| crystal | symmetry | case | functional | remark | result | measured |
|---|---|---|---|---|---|---|
| LiNbO3 | C2/m | +0.5% uniaxial strain along [010] | r²SCAN+rVV10 | - | average volume per atom 11.8 Å3/atom | unstrained LiNbO3 (R3c): volume = 10.62 Å³/atom (293 K, diffraction) |
| RhAl | P3m1 | - | DFT-PBEsol | - | ρ_calc 7.574 g/cm³; mean nearest-neighbour distance 2.483 angstrom; length of lattice vector a 2.806 angstrom; unit cell dimension c 8.355 angstrom; average nearest-neighbor distance at the 12-coordinate Rh site 2.719 angstrom | RhAl (Pm-3m): density = 8.1 g/cm³ (X-ray) |
| La2MnSi2 | Pbam | - | DFT-PBE | - | net magnetization 0.71 Bohr magnetons per atom | - |
| AuCu6 | R-3m | uniaxial strain ∥ [0001]: -1% | DFT-PBEsol | - | density of states within about 0.2 eV of the Fermi energy 0.302 states/eV per atom; E_strain 0.808 meV atom⁻¹ | - |
| In6TeSSe4 | Cm | (001) biaxial strain, ε = -1.2% | PBEsol+D3(BJ) | - | computed smallest direct gap 0.872 eV | - |
| RuFeAl2 | P4/mmm | at 4 GPa | DFT-PBEsol | - | density of states within about 0.2 eV of the Fermi energy 0.922 states/eV per atom; ⟨vF⟩ 3.549 10⁵ m/s; spin polarization around the Fermi energy -44.90 % | - |
| SnGeO4 | Cmmm | +2.4% axial strain along [010] at fixed cross-section | GW (G₀W₀@PBE) | - | computed bandgap 2.44 eV | - |
| In2GaAlAs4 | Pm | - | DFT-PBE | doubtful: the gap is so narrow that the bands may be crossed or inverted | computed bandgap 0.06 eV | - |
| SbGaAs2 | P-4m2 | - | WC | - | density of states within about 0.2 eV of the Fermi energy 0.480 states/eV per atom; ⟨vF⟩ 5.397 10⁵ m/s | - |
| Na2AgBiSb2 | P-4m2 | - | DFT-PBEsol | - | E_form -0.14 eV per atom | - |
| AlN | - | +3.6% axial strain along [11-20] at fixed cross-section | MEAM (force field) | - | E_strain 11.85 meV atom⁻¹; σ (uniaxial, tension positive) 9.477 GPa | - |
| MgZnSSe | P3m1 | at 6 GPa | DFT-PBEsol | - | average volume per atom 20.7 Å3/atom | - |
| wurtzite CdS | - | - | DFT-PBE | - | bulk modulus B 53 GPa | bulk modulus = 61.5 GPa |
| TiMoCo2 | Cmmm | - | DFT-PBEsol | - | density of states within about 0.2 eV of the Fermi energy 1.041 states/eV per atom; ⟨vF⟩ 3.398 10⁵ m/s | - |
| Sc | Fm-3m | - | PET-OMat-S (machine-learned potential) | - | GH 20.47 GPa; Young's modulus (Voigt–Reuss–Hill average) 53.91 GPa; stiffness matrix element C11 63.30 GPa; stiffness matrix element C12 41.99 GPa; stiffness matrix element C44 31.63 GPa | Sc (α, close-packed hexagonal, P63/mmc): shear modulus = 29.1 GPa (300 K); Sc (α, hcp, P63/mmc): Young's modulus = 75.2 GPa (300 K) |
| Pb2ZrTiO6 | Pmm2 | - | revTPSS | - | computed smallest direct gap 2.391 eV | - |